First-principles data

According to MACE-MPA-0 (machine-learned potential), CdZn5O6 [P3m1] has a second-order elastic constant C44 of 27.15 GPa, a Poisson's ratio from the Hill-averaged bulk and shear moduli of 0.370, a longitudinal sound velocity vl (polycrystalline) of 5.363 km/s, a transverse wave speed cT in a polycrystalline solid of 2.435 km/s and an elastic Debye temperature θD of 346.7 K.
According to PET-OMat-S (machine-learned potential), Cd5MgSe3Te3 [No. 156] has a second-order elastic constant C44 of 11.73 GPa, a Poisson's ratio from the Hill-averaged bulk and shear moduli of 0.343, a longitudinal sound velocity vl (polycrystalline) of 3.332 km/s, a transverse wave speed cT in a polycrystalline solid of 1.629 km/s and an elastic Debye temperature θD of 170.6 K.
According to revPBE+D3(BJ), PbGeAs2 [No. 160] has a second-order elastic constant C44 of -14.59 GPa.
At the PET-MAD-S 1.6 (machine-learned potential) level, SnGe3Si [R3m] shows a second-order elastic constant C44 of 30.47 GPa.
According to PBEsol, AuCaAs [No. 194] has a second-order elastic constant C44 of 25.74 GPa.
According to GFN1-xTB (tight binding), SnSi7 [I-42m] has a second-order elastic constant C44 of 51.74 GPa, a Poisson's ratio from the Hill-averaged bulk and shear moduli of 0.291, a calculated Vickers hardness (empirical relation) of 6.305 GPa, a longitudinal sound velocity vl (polycrystalline) of 7.043 km/s, a transverse wave speed cT in a polycrystalline solid of 3.824 km/s and an elastic Debye temperature θD of 447.2 K.
At the PET-OMAD-S (machine-learned potential) level, ordered Cd0.5Zn0.5S [No. 156] (same cell size and shape as CdZnSe2) shows a second-order elastic constant C44 of 21.53 GPa, a Poisson's ratio from the Hill-averaged bulk and shear moduli of 0.226, a longitudinal sound velocity vl (polycrystalline) of 4.045 km/s, a transverse wave speed cT in a polycrystalline solid of 2.406 km/s and an elastic Debye temperature θD of 270.6 K.
At the PET-MAD-S 1.6 (machine-learned potential) level, In2AsBi [No. 115] shows a second-order elastic constant C44 of 15.37 GPa, a Poisson's ratio from the Hill-averaged bulk and shear moduli of 0.353, a longitudinal sound velocity vl (polycrystalline) of 3.104 km/s, a transverse wave speed cT in a polycrystalline solid of 1.480 km/s and an elastic Debye temperature θD of 166.2 K.
According to PET-OMat-S (machine-learned potential), Hf3Ge3N8 [R3] has a second-order elastic constant C44 of 64.60 GPa, a Poisson's ratio from the Hill-averaged bulk and shear moduli of 0.307, a longitudinal sound velocity vl (polycrystalline) of 4.860 km/s, a transverse wave speed cT in a polycrystalline solid of 2.566 km/s and an elastic Debye temperature θD of 363.0 K.
According to r2SCAN, PtCuSb [No. 216] has a second-order elastic constant C44 of 15.75 GPa, a Poisson's ratio from the Hill-averaged bulk and shear moduli of 0.468, a longitudinal sound velocity vl (polycrystalline) of 3.607 km/s, a transverse wave speed cT in a polycrystalline solid of 0.880 km/s and an elastic Debye temperature θD of 112.5 K.
At the SevenNet-0 (machine-learned potential) level, MnHI [No. 194] shows a second-order elastic constant C44 of 6.37 GPa, a Poisson's ratio from the Hill-averaged bulk and shear moduli of 0.283, a longitudinal sound velocity vl (polycrystalline) of 3.206 km/s, a transverse wave speed cT in a polycrystalline solid of 1.764 km/s and an elastic Debye temperature θD of 198.4 K.
According to PET-MAD-S 1.6 (machine-learned potential), Ge4S7Se [R3m] has a second-order elastic constant C44 of 27.49 GPa, a Poisson's ratio from the Hill-averaged bulk and shear moduli of 0.269, a longitudinal sound velocity vl (polycrystalline) of 4.916 km/s, a transverse wave speed cT in a polycrystalline solid of 2.765 km/s and an elastic Debye temperature θD of 338.0 K.
At the PET-OMat-S+D3(BJ) (machine-learned potential) level, scandium(III) selenide (Sc2Se3) [No. 166] shows a second-order elastic constant C44 of 14.86 GPa and a Poisson's ratio from the Hill-averaged bulk and shear moduli of 0.246.
At the GFN1-xTB (tight binding) level, Ga5InP6 [No. 146] shows a second-order elastic constant C44 of 30.37 GPa, a Poisson's ratio from the Hill-averaged bulk and shear moduli of 0.277, a calculated Vickers hardness (empirical relation) of 5.636 GPa, a longitudinal sound velocity vl (polycrystalline) of 5.552 km/s, a transverse wave speed cT in a polycrystalline solid of 3.084 km/s and an elastic Debye temperature θD of 360.1 K.
Measurements on Ba2FeWO6 (I4/m) find an ordered moment of 3.49 μB (for Fe, 10 K, neutron powder diffraction). According to PBEsol, Ba2FeWO6 [Fm-3m] has a second-order elastic constant C44 of 87.70 GPa, a max. atomic spin moment ms of 3.651 Bohr magnetons, a Poisson's ratio from the Hill-averaged bulk and shear moduli of 0.290, a longitudinal sound velocity vl (polycrystalline) of 5.690 km/s, a transverse wave speed cT in a polycrystalline solid of 3.092 km/s and an elastic Debye temperature θD of 436.4 K.
At the PET-MAD-S 1.6 (machine-learned potential) level, RuHfC [No. 189] shows a second-order elastic constant C44 of 134.8 GPa.
According to rigid-ion Morse (force field), Ca2SnTiO6 [P4/mmm] has a second-order elastic constant C44 of 96.83 GPa.
At the MACE-MPA-0 (machine-learned potential) level, CrZrN2 [No. 187] shows a second-order elastic constant C44 of 41.62 GPa, a Poisson's ratio from the Hill-averaged bulk and shear moduli of 0.315, a longitudinal sound velocity vl (polycrystalline) of 6.833 km/s, a transverse wave speed cT in a polycrystalline solid of 3.554 km/s and an elastic Debye temperature θD of 540.9 K.
At the PBEsol level, niobium tetratelluride (NbTe4) [No. 124] shows a second-order elastic constant C44 of 11.64 GPa.
According to MACE-MPA-0 (machine-learned potential), ScYAs2 [No. 123] has a second-order elastic constant C44 of 40.40 GPa.
According to PET-OMat-S (machine-learned potential), AlPtTa6 [No. 115] has a second-order elastic constant C44 of 55.99 GPa.
At the MACE-MPA-0 (machine-learned potential) level, SnLi2N2 [No. 164] shows a second-order elastic constant C44 of 72.99 GPa, a Poisson's ratio from the Hill-averaged bulk and shear moduli of 0.220, a longitudinal sound velocity vl (polycrystalline) of 6.098 km/s, a transverse wave speed cT in a polycrystalline solid of 3.653 km/s and an elastic Debye temperature θD of 552.1 K.
At the PET-MAD-S 1.6 (machine-learned potential) level, InRu2Ti [No. 123] shows a second-order elastic constant C44 of 66.50 GPa, a Poisson's ratio from the Hill-averaged bulk and shear moduli of 0.290, a longitudinal sound velocity vl (polycrystalline) of 5.401 km/s, a transverse wave speed cT in a polycrystalline solid of 2.939 km/s and an elastic Debye temperature θD of 391.2 K.
At the MACE-MPA-0 (machine-learned potential) level, Al8FeLa2 [No. 123] shows a second-order elastic constant C44 of 60.15 GPa.